compound & space group & lab value & method & mean atomic volume [Å^3/atom] \\
\hline
ordered Cs0.5Rb0.5BBr4 & P-3, trigonal & - & r²SCAN+rVV10 & 32.5 \\
Ag3IrCl2F6 & C2/m & - & r²SCAN & 16.8 \\
FrBi2S4 & P-1 & - & r²SCAN+rVV10 & 29.7 \\
queitite (Pb4Zn2Si3O11(SO4)) & - & volume = 14.39 Å³/atom (diffraction) & r²SCAN & 14.3 \\
Cs2K3CuSb2 & R-3m, rhombohedral & - & r²SCAN+rVV10 & 37.7 \\
FrAgCl4 & C2/c, monoclinic & - & r²SCAN+rVV10 & 30.4 \\
Ir3Sn4 & R-3m & - & r²SCAN & 20.3 \\
CaLa3Ni8 & R3m & - & r²SCAN & 15.9 \\
C2O5F2 & P4_12_12, tetragonal & - & r²SCAN+rVV10 & 11.8 \\
Na2Cu2TiTe4 & C2/m, monoclinic & - & r²SCAN+rVV10 & 24.2 \\
Sc4CPS2 & P2/m & - & r²SCAN & 16.8 \\
Pd6CuAu & P4/mmm, tetragonal & - & r²SCAN & 14.8 \\
Ca3Y4Se8 & C2/m, monoclinic & - & r²SCAN+rVV10 & 25.8 \\
Ti3VN4 & Pm-3m & - & r²SCAN & 9.4 \\
Y7Co2Te2 & Imm2 & - & r²SCAN & 26.9 \\
Sc6Ir5Zn & Immm, orthorhombic & - & r²SCAN & 16.8 \\
Pd4Cu3Al2 & P-3m1, trigonal & - & r²SCAN & 13.4 \\
Sc3AuAl3Ge2 & P-62m, hexagonal & - & r²SCAN & 17.9 \\
Ba3AuP & P2_1/m, monoclinic & - & r²SCAN+rVV10 & 43.6 \\
CsRb2Mo3F12 & R-3m, rhombohedral & - & r²SCAN+U & 18.9 \\
K7TaAs4 & Pmn2_1, orthorhombic & volume = 32.23 Å³/atom (diffraction) & r²SCAN+rVV10 & 31.6 \\
Rb2KV2F7 & I4/mmm & - & r²SCAN+U & 15.9 \\
Cs6H2Br3F & C2/m & - & r²SCAN+rVV10 & 37.2 \\
Ba4MgAu & P-1, triclinic & - & r²SCAN & 46.5 \\